Computed values

| formula | symmetry | case | functional | remark | result | experimental value |
|---|---|---|---|---|---|---|
| sodium ferrite (NaFeO₂) | C2/m | +2% (001) biaxial strain, out-of-plane dimension fixed | DFT (r2SCAN) | - | largest local spin magnetic moment μ_spin 4.064 μB | unstrained NaFeO2 (β, Pna21): ordered moment = 4.2 μB (for Fe, 290 K) |
| LiCo₃O₆ | C2/m | +2% (001) biaxial strain | DFT-PBEsol | - | largest local spin magnetic moment μ_spin 0.547 μB; strain energy per atom 9.279 meV per atom; average in-plane stress (tensile positive) 7.782 GPa | - |
| MnMoN₂ | P-6m2 | at 3 gigapascals | HSEsol | - | largest local spin magnetic moment μ_spin 3.027 μB | - |
| MnSbSe2I | C2/m | spins alternating (001) planes | DFT (r2SCAN) | - | largest local spin magnetic moment μ_spin 4.424 μB; total energy relative to the ferromagnetically initialized calculation -18.05 meV per Mn atom | - |
| Eu₂SnBi₃ | P6₃/mmc | - | PBE+U | - | largest local spin magnetic moment μ_spin 6.790 μB | - |
| MgV₂O₅ | Cmcm | - | PBE+U | - | largest local spin magnetic moment μ_spin 1.060 μB | - |
| Co₂CuAs | Pnma | - | DFT-PBE | - | largest local spin magnetic moment μ_spin 0.920 μB | - |
| Ba₂SiMnS₆ | P-3m1 | - | AM05 | - | largest local spin magnetic moment μ_spin 2.791 μB | - |
| LiNbO3-type GaFeO₃ | - | - | DFT-PBEsol | not the ground state | largest local spin magnetic moment μ_spin 3.999 μB | GaFeO3 (Pna21): ordered moment = 4.5 μB (for Fe, Fe2 site) |
| 1T-vanadium(II) chloride | - | - | DFT (LDA) | not the ground state | largest local spin magnetic moment μ_spin 3.067 μB | - |
| potassium tetrafluoromanganate(II) (K₂MnF₄) | I4/mmm | [110] axis strained uniaxially by -0.75% | DFT (r2SCAN) | - | largest local spin magnetic moment μ_spin 4.469 μB | unstrained K2MnF4 (tetragonal, I4/mmm): ordered moment = 4.5 μB (for Mn, neutron diffraction) |
| Mo4GaSe8 | F-43m | - | DFT-PBE | - | largest local spin magnetic moment μ_spin 0.210 μB | - |